{"compound": "rhombohedral Sr2FeAuO6", "space_group": "R-3, No. 148", "method": "GGA-PBEsol", "remark": "not the ground state", "ΔH_f [eV/atom]": -1.6}
{"compound": "beta-Ga2Se3", "space_group": "Cc", "experiment": "Ga2Se3 (phase not stated): formation enthalpy -406 kJ/mol (298 K, emf cell)", "method": "r2SCAN meta-GGA", "ΔH_f [eV/atom]": -0.7}
{"compound": "hexagonal YHf2B6", "space_group": "P6/mmm, No. 191", "method": "HSE06 hybrid DFT", "remark": "doubtful: it includes the strain energy of another functional's geometry", "ΔH_f [eV/atom]": -0.9}
{"compound": "tetragonal Ir3Ga2Al", "space_group": "P4/mmm, No. 123", "method": "r2SCAN+SOC", "ΔH_f [eV/atom]": -0.6}
{"compound": "trigonal Be2CdZnTe4", "space_group": "P3m1, No. 156", "method": "HSE06 hybrid DFT", "calculated smallest direct gap [eV]": 2.284}
{"compound": "rhombohedral In3Ga2Al2P7", "space_group": "R3m, No. 160", "method": "r2SCAN meta-GGA", "atomic volume [Å³/atom]": 23}
{"compound": "hexagonal Mg2NiAl3", "space_group": "P63/mmc, No. 194", "method": "r2SCAN+rVV10", "atomic volume [Å³/atom]": 16}
{"compound": "ScMg6Y", "space_group": "P4/mmm", "method": "r2SCAN+SOC", "ΔH_f [eV/atom]": -0.1}
{"compound": "Y4ZnAl", "space_group": "P4/mmm", "method": "GGA-PBEsol", "wavenumber of the lowest-lying optical phonon at the Brillouin zone centre (negative if imaginary) [cm⁻¹]": 69.83}
{"compound": "trigonal LiAgPbF6", "space_group": "P312, No. 149", "method": "SevenNet-0 (machine-learned potential)", "Voigt–Reuss–Hill shear modulus [GPa]": 5.38, "modulus of elasticity (Hill average) [GPa]": 15.30, "c11 [GPa]": 49.38, "c12 [GPa]": 35.88, "c13 [GPa]": 21.95, "c33 [GPa]": 39.51}
{"compound": "Au2Cu2SnSb", "space_group": "I4mm", "method": "LAK", "remark": "doubtful: it includes the strain energy of another functional's geometry", "ΔH_f [eV/atom]": 0.1}
{"compound": "Mo4ZnGaC2", "space_group": "P-6m2", "method": "PET-MAD-S 1.6 (machine-learned potential)", "c44 [GPa]": 108.1, "Poisson's ratio (Voigt–Reuss–Hill average)": 0.284, "longitudinal acoustic velocity (polycrystalline average) [km/s]": 5.739, "polycrystalline transverse sound velocity [km/s]": 3.152, "Debye temperature (elastic) [K]": 441.5}
{"compound": "tetragonal Nb5W3", "space_group": "P4/mmm, No. 123", "method": "PET-OMAD-S (machine-learned potential)", "wavenumber of the lowest-lying optical phonon at the Brillouin zone centre (negative if imaginary) [cm⁻¹]": 49.30}
{"compound": "tetragonal HfAsSb", "space_group": "P4/nmm, No. 129", "method": "PET-MAD-S 1.6 (machine-learned potential)", "ΔH_f [eV/atom]": -0.5}
{"compound": "cubic Zr3GeO8", "space_group": "P-43m, No. 215", "experiment": "Zr3GeO8 (I-42m): volume 10.91 Å³/atom (diffraction)", "method": "PET-OMat-S+D3(BJ) (machine-learned potential)", "atomic volume [Å³/atom]": 11}
{"compound": "γ-InSe", "system": "+2.4% biaxial strain in the (0001) plane", "experiment": "unstrained InSe (rhombohedral, R3m): smallest direct gap 1.35 eV", "method": "HSE06+D3(BJ)", "calculated smallest direct gap [eV]": 0.663}